Computed values

hybrid DFT (HSE06) run on monoclinic ordered Ge₀.₅Si₀.₅O₂ [No. 5], ε_biax = +3% in the (010) plane, all other strains zero finished: computed smallest direct gap = 5.389 eV
PW91 run on Sb₂S₃, two-dimensional (2D) nanosheet finished: computed smallest direct gap = 1.058 eV
DFT (PBEsol) run on HfSnO4 [P-4m2] finished: computed smallest direct gap = 2.034 eV
r²SCAN+SOC run on NaCl-type SnS finished: computed smallest direct gap = 0.167 eV; vs expt.: SnS (orthorhombic layered, Pnma): smallest direct gap = 1.33 eV (single crystal, 300 K, spectroscopic ellipsometry)
DFT (PBEsol) run on ThO2 [Fm-3m], +1.8% shear strain between [001] and [110] finished: computed smallest direct gap = 4.469 eV; vs expt.: unstrained ThO2 (Fm-3m): band gap = 5.5 eV (approximate)
PBE0@PBE run on Cs2Pb2ClBr5 [Fmm2], -1.6% biaxial strain in the (010) plane finished: computed smallest direct gap = 2.928 eV
r²SCAN0 run on orthorhombic Sc₂InAlN₄ [No. 47], ε_biax = +0.75% in the (001) plane finished: computed smallest direct gap = 3.047 eV
r²SCAN+D3(BJ) run on rhombohedral BiInSe₂Te [No. 160] finished: computed smallest direct gap = 1.248 eV
PBE+D3(BJ) run on CuPt-ordered GaP₀.₅As₀.₅ finished: computed smallest direct gap = 0.961 eV; vs expt.: GaP0.5As0.5 (alloy, F-43m): smallest direct gap = 2.04 eV (polycrystal, 1e+17 carriers per cm³, 300 K, electroreflectance)
GW (G0W0@PBE) run on cubic K₂TaNbO₆ [No. 225], pressurized to 7.5 GPa finished: computed smallest direct gap = 3.110 eV
DFT (PBEsol) run on orthorhombic Mg₂Zn₂SeTe₃ [No. 42] finished: computed smallest direct gap = 1.435 eV
DFT (r2SCAN) run on 24R-SiC [R3m], at 3 GPa finished: computed smallest direct gap = 3.246 eV; vs expt.: SiC (cubic, F-43m) at ambient pressure: smallest direct gap = 6.0 eV (300 K)
DFT-LDA run on monoclinic Ge₂Bi₂Te₅ [No. 8] finished: computed smallest direct gap = 0.234 eV
DFT (PBEsol) run on TaVO5 [P2/m], at 5 GPa finished: computed smallest direct gap = 1.602 eV
HSE06@PBE run on SnGe2Si3N8 [Pm], -2% uniaxial strain along [001] finished: computed smallest direct gap = 3.912 eV
DFT (PBEsol) run on BaSrZr2O6 [P4/mmm], +2.4% biaxial strain in the (001) plane finished: computed smallest direct gap = 3.141 eV